DFT results

Calculations on intermetallic CuInSn₂(110) surface (P4/mmm, No. 123) (film 11.3 angstroms in thickness) with PET-OMat-S (machine-learned potential) yield a surface formation energy of 0.35 J m⁻². With rMS-RPBEl, we obtain for a neutral In-on-Pt antisite in Pt3In8Ga (Pm-3m) (24-atom cell) a density of electronic states g(E) within roughly 0.4 eV on either side of the Fermi level of 0.306 states/eV per atom. With HISS, we obtain for intermetallic Pt₃CuAl₆ (P3m1, No. 156) a density of electronic states g(E) within roughly 0.4 eV on either side of the Fermi level of 0.146 states/eV per atom. With HSE06, we obtain for a neutral Ir-on-Ni antisite in IrNiCu2Al4 (Cmm2) (32-atom cell) a density of electronic states g(E) within roughly 0.4 eV on either side of the Fermi level of 0.188 states/eV per atom. Calculations on a Hf-on-Ca substitution in intermetallic CaCo₅ (P6/mmm, No. 191) (1-in-6 replacement) with BEEF-vdW (remark: doubtful: it includes the strain energy of another functional's geometry) yield a substitution energy of -1.13 eV. With MACE-MPA-0 (machine-learned potential), we obtain for Mg substituting for Cd in cubic perovskite CsCdF3 (Pm-3m) (1 in 7) a substitution energy of -3.61 eV. Calculations on a neutral C interstitial in RuCoAl2 (Pmm2) (24-atom cell, from the pure elements) with HSE06 (remark: doubtful: it includes the strain energy of another functional's geometry) yield a defect formation energy of 1.84 eV. With GW (G0W0@r2SCAN), we obtain for HgAgSI (Pmma, No. 51) a theoretical bandgap of 2.44 eV. With HSE06, we obtain for the (110) surface of Au3Ag2 (I4/mmm) (4.0 Å film) a theoretical bandgap of 0.00 eV. Calculations on a neutral S monovacancy (site 2 of 2) in Zn₂STe (R3m, No. 160) (32-atom simulation cell, with respect to the elemental phases) with PBEsol yield a defect formation energy of 3.59 eV. With HSEsol, we obtain for the (001) surface of Mg8PdAu2 (Immm) (6.2 Å film) a theoretical bandgap of 0.00 eV. With PET-OMAD-S (machine-learned potential), we obtain for a La-on-Ba substitution (14-fold site) in intermetallic Ba₅Bi₃ (P6₃/mcm, No. 193) (1-in-20 replacement) a substitution energy of 0.92 eV. With HSE06, we obtain for a Ga-on-In substitution in a sheet of InSiTe₃ (1-in-6 replacement) a theoretical widest band gap in the vicinity of the Fermi level of 1.327 eV and a theoretical HOMO-LUMO gap of 1.327 eV. Calculations on intermetallic Sc₂Co₃Al(101̄0) surface (P6₃/mmc, No. 194) (film 8.7 angstroms in thickness) with HSE06 yield a maximum site-projected spin moment of 1.834 μ_B. Calculations on the (100) surface plane of La₄Sn₂O (lanthanum tin oxide) (I4/mmm, No. 139) (film 4.8 angstroms in thickness) with r2SCAN yield a density of electronic states g(E) within roughly 0.2 eV on either side of the Fermi level of 1.122 states/eV per atom. With TM, we obtain for the (110) surface of MgSc2Ir (P4/mmm) (13.2 Å film) a density of electronic states g(E) within roughly 0.2 eV on either side of the Fermi level of 0.648 states/eV per atom. Calculations on an Ag-on-Cu substitution (next to 9 Cu and 3 Ni) in intermetallic CoNi₃Cu₃ (R3m, No. 160) (with 8.33% silver) with PBEsol yield a density of electronic states g(E) within roughly 0.4 eV on either side of the Fermi level of 1.005 states/eV per atom, a spin polarisation in the vicinity of the Fermi level of -51.26 %, a total spin moment m_s of the cell of 12.65 μ_B and a maximum site-projected spin moment of 1.641 μ_B. Calculations on intermetallic Ag₉Cu(110) surface (P4/m, No. 83) (film 13.5 angstroms in thickness) with LDA (remark: doubtful: it includes the strain energy of another functional's geometry) yield a surface formation energy of 1.64 J m⁻². Calculations on a P-on-Se substitution in Y₄TeSe₂ (R3̄m, No. 166) (with 25% phosphorus) with OFR2 yield a density of electronic states g(E) within roughly 0.4 eV on either side of the Fermi level of 0.633 states/eV per atom. With OFR2, we obtain for Fe substituting for Cu in chalcopyrite CuBSe2 (I-42d) (1 in 8) (remark: doubtful: it includes the strain energy of another functional's geometry) a substitution energy of 0.79 eV. Calculations on intermetallic Mn₂Fe₅Al(100) surface (I4/mmm, No. 139) (film 3.9 angstroms in thickness) with HISS yield a theoretical bandgap of 0.00 eV. With HSEsol, we obtain for intermetallic Pd₅Sn(100) surface (C2/m, No. 12) (film 16.5 angstroms in thickness) a theoretical bandgap of 0.00 eV. In the lab, SrAuSn (Pnma) shows a volume of 25.91 Å³/atom (diffraction). With PBEsol, we obtain for intermetallic SrAuSn (Cmcm, No. 63) an atomic volume of 26.4 Å³ per atom. With r2SCAN+rVV10, we obtain for a Fe-on-Mo substitution (site 1 of 2) in Mo₂SnS₆ (molybdenum tin sulfide) (P3m1, No. 156) (1-in-8 replacement) (remark: doubtful: the moment doesn't fit the electron count, so bands are partly filled on this k-mesh) a theoretical HOMO-LUMO gap of 0.000 eV.